DFT results

Pb2SnGeP4 (I-4), on the lattice of Cd2SnGeP4 / DFT-LDA / computed E_gap 0.00 eV
Ba2CdB2O6 (C2/m, No. 12), +2% axial strain in the [010] direction / RS-DDH / computed E_gap 6.21 eV
BSi2As (I-42d), +1.5% biaxial strain in the (001) plane, other dimensions held / GW (G₀W₀@HSE06) / computed E_gap 0.79 eV
ordered Cd0.25Zn0.75S (R3m, No. 160), pressure: 6 GPa / r2SCAN+D3(BJ)-ATM / computed E_gap 2.28 eV; vs expt.: Cd0.25Zn0.75S (alloy, P63mc): band gap 3.2 eV (film, optical absorption)
Hf-Co-Ag compound HfCo2Ag (P4/mmm, No. 123) / r2SCAN+rVV10 / computed E_gap 0.00 eV
Mg2SeS (P-4m2), 4 + 4 superlattice / HSE06 hybrid DFT / computed E_gap 3.83 eV
MgGeP2 (P-4m2, No. 115), [100] axis strained by -1.5%, remaining dimensions unchanged / SCAN / computed E_gap 0.42 eV; vs expt.: unstrained MgGeP2 (sphalerite, F-43m): band gap 2.0 eV
Rb-K-Au-Bi compound Rb2KAu3Bi2 (R-3m, No. 166), pressure: 2 GPa / HSE06 hybrid DFT / computed E_gap 1.31 eV
ordered Mg0.125Cd0.875S0.125Se0.875 (P3m1, No. 156) / PBEsol+U / computed E_gap 0.63 eV
MnCN2 (R-3m, No. 166) / revPBE0 / computed E_gap 4.43 eV; vs expt.: band gap 3.4 eV (powder, 295 K, N K-edge X-ray emission and absorption)
ordered Mg0.25Cd0.5Zn0.25Te (Pmm2, No. 25) / DFT (PBEsol) / computed E_gap 1.13 eV
Co-Hf-V compound Co4HfV3 (Im-3m, No. 229) / r2SCAN meta-GGA / computed E_gap 0.00 eV